DFT results

We ran PBE on the (11-20) surface of MgSnAs2 (R3m) (4.3 Å film) and found that its ⟨dNN⟩ is 2.555 Å, its slab thickness between the outermost nuclei is 3.006 Å and its minimum nearest-neighbour distance is 2.531 Å.
We ran rev-vdW-DF2 on BiGeSbTe4 (R3m, rhombohedral) and found that its effective mass of electrons is 0.12 m_e.
When SbGaSe2Te (Cm) is calculated with PET-OMAD-S (machine-learned potential) (remark: doubtful: it includes the strain energy of another functional's geometry), the ΔHf is -0.27 eV per atom.
We ran PBEsol on AgTlSe2 (R3m) and found that its cell volume per atom is 28.3 Å3/atom. In the lab, AgTlSe2 (P-31m) shows a volume of 28.01 Å³/atom (diffraction).
We ran LDA on the (11-20) surface of Ga2AsSb (P3m1) (8.3 Å film) (remark: doubtful: it includes the strain energy of another functional's geometry) and found that its surface formation energy is 0.57 J m-2.
We ran PBEsol on AsNb2P(010) (Imm2, orthorhombic) (6.8 Å film) and found that its surface formation energy is 2.68 J m-2.
We ran PBEsol+D3 on V_Sb^{0} in Al3AsPSb (P3m1, trigonal) (24-atom cell, from the pure elements) (remark: doubtful: it includes the strain energy of another functional's geometry) and found that its E_form is 2.98 eV.
When a sheet of HfZrSSe2Te is calculated with r2SCAN, the electron affinity (EA) is 4.93 eV.
When ilmenite-type MnNiO3(0001) (4.6 Å film) is calculated with PET-OMat-S (machine-learned potential) (remark: not the ground state), the surface formation energy is 0.87 J m-2.
When Sr_Ca in 6R-CaSi2 (R-3m, rhombohedral) (1 in 8) is calculated with PBE+D3(BJ), the DOS within ~0.4 eV of EF is 0.182 states/eV per atom.
We ran PBE on thortveitite-type As2Cd2O7(110) (5.6 Å film) and found that its surface formation energy is 0.46 J m-2.
When Ni4Pt3 (C2/m, monoclinic) is calculated with PBE, the net magnetization is 0.55 Bohr magnetons per atom.
When O5Ta2 (Pmmn, orthorhombic) is calculated with revPBE, the theoretical electronic band gap is 2.28 eV. In the lab, O5Ta2 (phase not stated) shows a band gap of 3.9 eV.
We ran PBE on Hf3O8Zr (C222, orthorhombic) and found that its cell volume per atom is 14.3 Å3/atom.
When a two-dimensional crystal of S3Sb2 (P-3m1, trigonal) (1 layer) is calculated with PBE+D3(BJ), the E_vac − E_VBM is 5.83 eV.
When VNbO5 (P2/m) is calculated with PET-OMat-S (machine-learned potential), the cell volume per atom is 16.8 Å3/atom.